| compound | symmetry | case | functional | remark | result | lab value |
|---|---|---|---|---|---|---|
| Sc₂PdAg | Fm3̄m | - | rev-vdW-DF2 | doubtful: it includes the strain energy of another functional's geometry | energy of formation -0.6 eV/atom | - |
| Ba₂AgCu | R3m | (112̄0) facet, thickness t = 6.9 Å | AM05 | - | work function 1.7 eV | - |
| L12 ScGa₃ | Pm3̄m | Cd substitutional on Ga, 1 of 24 replaced | r²SCAN | - | substitution energy 0.3 eV | - |
| Be₂HgZnSe₄ | Cm | - | r2SCAN+D3(BJ) | - | volume 21 Å³/atom | - |
| GaSi3C3N | Pm | - | SCAN | doubtful: it includes the strain energy of another functional's geometry | energy of formation -0.4 eV/atom | - |
| LaN2 | Fm-3m | - | r2SCAN+SOC | - | density of states within about 0.2 eV of the Fermi level 1.380 states/eV per atom; mean Fermi velocity 2.859 10⁵ m/s | - |
| RhIn₂ | Fm3̄m | - | r2SCAN+SOC | - | energy of formation -0.4 eV/atom | - |
| BeZn₂Te₃ | - | film, in (100) orientation,, approx. thickness: 8 Å, orientation: {110} (parent cubic basis), substitution: Se for outermost Te | GGA-PBEsol | - | mean distance to the nearest neighbour 2.342 Å; height between the outermost atoms 6.158 Å; distance from a replaced site to the nearest atom of the rest of the film 2.187 Å | - |
| Co4Pt5Cu | Cm | - | PET-OMat-S (machine-learned potential) | - | bulk modulus 202 GPa | - |
| Ba6ZrS8 | Fm-3m | neutral S vacancy (5-fold site), 30-atom cell | r²SCAN | - | largest shift of a host atom 0.298 Å | - |
| InGa₇AsP₇ | Pm | intermediate defect pair | SevenNet-l3i5 (machine-learned potential) | doubtful: the cells may differ in a second way, such as a distortion that only some of them made, so their differences needn't come from the stated change | interaction energy of the pair (negative for attraction) 0.028 eV | - |
| In₂GaNSb₂ | P3m1 | (112̄0) facet, thickness t = 4.1 Å | r²SCAN | - | calculated band gap 1.7 eV | - |
| V₃Rh₅ | Amm2 | neutral antisite vanadium on the Rh sublattice (site 3 of 3), Rh-rich case, periodic cell with 32 atoms | r2SCAN+D3(BJ)-ATM | - | defect formation energy 1.9 eV | - |
| CsKC₂ | Pnma | - | r²SCAN | - | volume 27 Å³/atom | - |
| Ca₂IrCuN | P4/mmm | Sb substitutional on Ir, 1 of 6 replaced | HSE | - | substitution energy 1.6 eV | - |
| Sc₄AsTe₃ | I4/mmm | (100) facet, thickness t = 11.4 Å | r2SCAN+SOC | - | work function 3.3 eV | - |
| TiTa₂Ru₆Al₃ | P3̄m1 | neutral Ru monovacancy (next to 4 Al, 1 Ta and 3 Ti), supercell size: 36 atoms, reference: pure elements | r²SCAN | - | defect formation energy 3.0 eV | - |
| V₂Ru₃Ir₃ | P6̄m2 | neutral Ru monovacancy, periodic cell with 24 atoms | r²SCAN | - | density of states within about 0.4 eV of the Fermi level 0.893 states/eV per atom | - |
| InAl₃P₂As₂ | R3m | (112̄0) facet, thickness t = 10.0 Å | HSE | - | ionization energy 5.9 eV | - |
| Ag₂V₃S₆Te | P6̄2m | (101̄0) facet, thickness t = 14.1 Å | r2SCAN+rVV10 | doubtful: it includes the strain energy of another functional's geometry | surface energy 1.2 J/m2 | - |
| tantalum disulphide | R3̄m | Sc substitutional on Ta, Sc doping level: 8.33% | HSE06+D3(BJ) | doubtful: the cells may differ in a second way, such as a distortion that only some of them made, so their differences needn't come from the stated change | density of states within about 0.4 eV of the Fermi level 0.202 states/eV per atom | - |
| Mn₃Ni | P6₃/mmc | (101̄0) facet, thickness t = 4.3 Å | vdW-DF2 | doubtful: it includes the strain energy of another functional's geometry | surface energy 2.0 J/m2 | - |
| GdIn | R-3m | - | HSE03 | - | net moment 3.6 μB/atom | - |
| yttrium orthoscandate | Pnma | (001) facet, thickness t = 8.1 Å | GGA-PBEsol | - | ionization energy 5.9 eV | - |
| ErPd2Si2 | I4/mmm | - | r²SCAN | - | volume 17 Å³/atom | volume = 16.34 Å³/atom (diffraction) |
| Sr₅O₄ | I4/m | (001) facet, thickness t = 10.4 Å | DFT-LDA | - | electron affinity 2.2 eV | - |
| BaSr₂ReO₆ | I4/m | - | GGA-PBEsol | - | volume 15 Å³/atom | - |
| MgZnSi₂P₄ | I4̄ | In substitutional on Mg, 1 of 5 replaced | HSE | - | calculated widest gap near the Fermi level 1.972 eV; calculated gap between filled and empty levels 0.000 eV | - |
| pentaniobium trisilicide | P6₃/mcm | Hf substitutional on Nb (8-fold site), Hf doping level: 10% | r2SCAN-L | - | density of states within about 0.4 eV of the Fermi level 0.745 states/eV per atom | - |
| KZnP | P6₃/mmc | Ge substitutional on P, 1 of 8 replaced | RS-DDH | - | calculated gap between filled and empty levels 0.000 eV | - |
| Al₄As₃Sb | Cm | Ga substitutional on Al (site 3 of 6), 1 of 24 replaced | GGA-PBEsol | - | substitution energy 0.3 eV | - |
| cadmium diarsenate | P1̄ | - | r²SCAN | - | mean electron mass 0.30 m_e | - |